Computed values

NaFeO2 (space group R3) by r²SCAN+U => magnetic moment 0.00 μB/atom; vs measured: NaFeO2 (R-3m): saturation moment per atom = 1.25 μB (in a saturating field, pulsed-field magnetization to 25 T)
Mn3Ir4 (space group I4/mmm) by r2SCAN => magnetic moment 0.00 μB/atom
KAlGe3O8 (space group P-3m1) by r²SCAN+rVV10 => magnetic moment 0.00 μB/atom
CrAu2 (space group P6/mmm) by PBE => magnetic moment 0.00 μB/atom
AcAuSn (space group F-43m) by r²SCAN+rVV10 => magnetic moment 0.00 μB/atom
Rh6Al7 (space group R-3m) by PBE => magnetic moment 0.00 μB/atom
V3O3F2 (space group C2/c) by r²SCAN+U => magnetic moment 0.25 μB/atom
Zr2SnSe6 (space group P-31m) by r²SCAN+rVV10 => magnetic moment 0.00 μB/atom
Sr5Cu2F12 (space group I4/mmm) by r²SCAN+rVV10 => magnetic moment 0.00 μB/atom
Y2Cu2GaGe (space group P-6m2) by r2SCAN => magnetic moment 0.00 μB/atom
CdMnI4 (space group I-4) by r²SCAN+rVV10 => magnetic moment 0.00 μB/atom
rock-salt TmAs (space group Fm-3m) by PBE (remark: 4f moments left out) => magnetic moment 0.00 μB/atom
MgFeNi2Sb2 (space group I-42d) by r2SCAN => magnetic moment 0.67 μB/atom
Na3Ni4O8(O2) (space group Cm) by r2SCAN (remark: the magnetic order is undecided) => magnetic moment 0.18 μB/atom
RbLu2ScO5 (space group R3m) by r²SCAN+rVV10 => magnetic moment 0.00 μB/atom
Si2O3(SO4) (space group Cm) by r²SCAN0 => magnetic moment 0.00 μB/atom
Cs2FeGaS4 (space group C2/m) by r2SCAN => magnetic moment 0.00 μB/atom
Na2CeCl6 (space group R-3) by r²SCAN+rVV10 => magnetic moment 0.00 μB/atom
Cr8NiZn (space group P4mm) by PBE => magnetic moment 0.01 μB/atom
Cr3VO8 (space group Immm) by r²SCAN+U => magnetic moment 0.58 μB/atom
La5Cu3O11 (space group P4/mmm) by PBE => magnetic moment 0.00 μB/atom
Fe2OCl4 (space group Cm) by r²SCAN+U+rVV10 => magnetic moment 0.00 μB/atom
Y4Te3S4 (space group C2/m) by HSEsol => magnetic moment 0.00 μB/atom
FeCoSi2 (space group P21) by PBE => magnetic moment 0.26 μB/atom
LaAuAl (space group Pnma) by r2SCAN => magnetic moment 0.00 μB/atom
TlMg2Br6 (space group P-1) by r²SCAN+rVV10 => magnetic moment 0.00 μB/atom
MnSb2O6 (space group P-31m) by r²SCAN+U+rVV10 => magnetic moment 0.00 μB/atom; vs measured: saturation moment per atom = 0.5444 μB (powder, in a saturating field, 2.4 K, pulsed-field magnetisation up to 25 T)
Li2FeO3 (space group Cmc21) by r2SCAN => magnetic moment 0.00 μB/atom
KMoO3 (space group Pm-3m) by r²SCAN+U (remark: the magnetic order is undecided) => magnetic moment 0.20 μB/atom
RbTl4F5 (space group I4/m) by PBE0 => magnetic moment 0.00 μB/atom
CrMnFe4As2 (space group P4/nmm) by r2SCAN (remark: the magnetic order is undecided) => magnetic moment 0.82 μB/atom
NaAl3Ge2O9 (space group P-3) by r2SCAN => magnetic moment 0.00 μB/atom